crystal & space group & functional & volume [Å³ per atom] & experiment \\
\hline
Al2TiGe & I4/mmm, #139 & r2SCAN & 15 & - \\
MnSrSeO6 & P312, #149 & r2SCAN+U & 13 & - \\
Hf2NaB5 & R-3m, #166 & r2SCAN & 11 & - \\
Be7ZnCu15TlGe8Te32 & P1, #1 & HSEsol & 26 & - \\
BeY2Te4 & Pnma, #62 & r2SCAN+rVV10 & 32 & - \\
V2NiO6 & C2/m, #12 & r2SCAN+U & 13 & V2NiO6 (P-1): volume 10.88 Å³/atom (diffraction) \\
LiSr3VO6 & R-3c & PBEsol & 13 & - \\
Y2Po3 & Fddd, #70 & r2SCAN & 38 & - \\